Computed values

rhombohedral UH2Cl2 (R-3m, rhombohedral) was studied in r2SCAN+rVV10, where its ΔEf equals -1.29 eV atom⁻¹.
Within hybrid DFT (HSE06), monoclinic Zr2Te3 (C2/m, monoclinic) is found to have a theoretical energy gap of 0.00 eV.
orthorhombic CaMgCo2F8 (Cmmm, orthorhombic) was studied in r2SCAN+U, where its absolute value of eQV_zz/h at the magnesium nucleus equals 2.41 MHz, its highest ν_NQR(Mg) equals 0.680 MHz, its cobalt electric field gradient (Vzz) equals -9.43 ×10²¹ V/m², its η of the EFG at Co equals 0.14, its absolute value of eQV_zz/h at the cobalt nucleus equals 95.8 MHz and its highest ν_NQR(Co) equals 20.5 MHz.
orthorhombic Sr2GaAsSe5 (Cmc2_1, orthorhombic) was studied in r2SCAN+rVV10 shifted to the HSE06 gap, where its long-wavelength index of refraction equals 2.89, its electronic contribution to the dielectric constant equals 8.34, its real refractive index (589 nm) equals 3.37, its Δn(λ → ∞) equals 0.357, its optical birefringence at 589 nm equals 0.667 and its direct absorption edge (α = 1 μm⁻¹) equals 2.28 eV.
trigonal CoRuAsO6 (P-31c, trigonal) was studied in r2SCAN+U, where its oxygen electric field gradient (Vzz) equals -9.11 ×10²¹ V/m², its η of the EFG at O equals 0.56, its absolute value of eQV_zz/h at the oxygen nucleus equals 5.64 MHz and its highest ν_NQR(O) equals 1.60 MHz.
monoclinic CsLi2(OH)3 (P2_1/m, monoclinic) was studied in DFT (r2SCAN), where its electron effective mass in a direction tilted 31 degrees from the perpendicular to the ab plane equals 0.48 m₀, its me* along b equals 0.53 m₀ and its electron effective mass along a direction 31° from [100] equals 0.56 m₀.
Within hybrid DFT (HSE06), monoclinic Cu3AsSe2S2 (C2, monoclinic) is found to have a theoretical energy gap of 0.25 eV.
Within DFT (r2SCAN), tetragonal Fe2Co5Ir (I4/mmm, tetragonal) is found to have a Js of 2.02 T and a spin polarisation at the Fermi level of -61 %.
Within DFT (r2SCAN), monoclinic ScSi4B18C (C2/m, monoclinic) is found to have an electron effective mass for density of states calculations of 0.78 m₀, an effective density of states in the conduction band at 300 K of 1.7e+19 per cm³, an energy of the next conduction band above the lowest one of 0.08 eV, an effective hole mass of 0.81 m₀, a hole density-of-states effective mass of 2.3 m₀ and an effective density of states in the valence band at 300 K of 9e+19 per cm³.
The 119Sn Mössbauer spectrum of tetragonal CuSnAs2 (I-42d, tetragonal) was studied in DFT (r2SCAN), where its Sn isomer shift relative to CaSnO3 or SnO2 equals 2.00 mm/s, its quadrupole splitting ΔEQ of Sn equals -0.04 mm/s, its tin electric field gradient (Vzz) equals 0.53 ×10²¹ V/m² and its η of the EFG at Sn equals 0.00.
monoclinic RhAuBi3 (P2_1/c, monoclinic) was studied in r2SCAN+rVV10, where its worst-axis ρ0λ equals 32.1 ×10⁻¹⁶ Ω m².
Within r2SCAN+U, Ac2NiO4 (I4/mmm) is found to have a net magnetic moment μ of 0.00 μ_B/atom.
triclinic Ba10Cu5O17 (P-1, triclinic) was studied in hybrid DFT (HSE06), where its theoretical energy gap equals 1.08 eV.
Within DFT (r2SCAN), monoclinic Ag2Sn3Se6 (C2/m, monoclinic) is found to have a density of states at the Fermi level with spin-orbit coupling of 0.26 per eV per atom.
orthorhombic Re3Te8Cl3 (P2_12_12, orthorhombic) was studied in r2SCAN+rVV10, where its formation energy relative to the convex hull equals 0.0 meV/atom, its cohesive energy equals 3.78 eV atom⁻¹, its volumetric mass density equals 6.70 g/cm^3 and its spin-orbit-corrected formation energy per atom equals -0.336 eV atom⁻¹.
As measured, SiO2 (P3121) has a volume of 12.58 Å³/atom (diffraction). orthorhombic SiO2 (silica) (Pmmn, orthorhombic) was studied in DFT (r2SCAN), where its volume per atom equals 18.1 Å3/atom.